With vdW-DF-cx, we obtain for PdLi$_2$Cl$_6$ (#148) a formation energy of -1.21 eV per atom. With r2SCAN meta-GGA, we obtain for Ca$_6$TeO$_{12}$ (#148) a formation energy of -2.30 eV per atom. Calculations on ThPbTe$_3$ (#62) (element: Pb, temperature: 800, vacancies: 2) with PET-MAD, by classical dynamics (remark: an upper limit) yield a log10 of Pb's tracer diffusion coefficient (or its upper limit) at 800 K with 2% of its sites empty, in dynamics under a universal potential of -8.02 cm²/s. Calculations on V$_2$Ca$_2$SrO$_8$ (#148) with HSE06 hybrid DFT yield a computed least direct gap of 5.39 eV. Calculations on Si: the Si(001) surface with 1 B, 4 P and 1 H added, structure 01337e with our DFT code (PBEsol) yield an energy from the start of -0.52 eV. Calculations on (Zn, Sb)-codoped GaAs (10^20.21 and 10^20.3 cm⁻³, respectively) grown at 1000 °C with anion share 0.7 under a hydrogen partial pressure of 10^−1 bar and post-annealed at 475 °C with VASP (PBEsol with hybrid band edges) yield a log10 of the holes per cm³ of 20.11, an acceptor level of 0.0223 eV, a log10 of the compensating charge per cm³ of 19.47 and a supersaturation of -0.127 eV. Calculations on Co$_3$Lu$_2$Si$_5$ (#128) with DFT (PBEsol) yield a computed band gap of 0.00 eV. As measured, CuEuO2 (R-3m) has a volume of 16.23 Å³/atom (diffraction). With r2SCAN meta-GGA, we obtain for CuEuO$_2$ (#166) a volume of 16.4 Å³ per atom. Calculations on CaSrSeCl$_2$ (#156) with r²SCAN+rVV10 yield a volume of 27.9 Å³ per atom. Calculations on GeSiO4 (I41md) with r2SCAN meta-GGA yield a density of 5.34 g/cm³, an energy above competing phases of 97 meV/atom and a cohesive energy of 5.64 eV/atom. Calculations on Ag$_3$Cs$_3$I$_2$Br$_4$ (#119) with r²SCAN+rVV10 yield a volume of 35.8 Å³ per atom. When YPt (phase not stated) is measured, the formation enthalpy is -208 kJ/mol (298 K, high temperature calorimetry). Calculations on YPt (Pm-3m) with r2SCAN meta-GGA yield a formation energy of -1.27 eV per atom.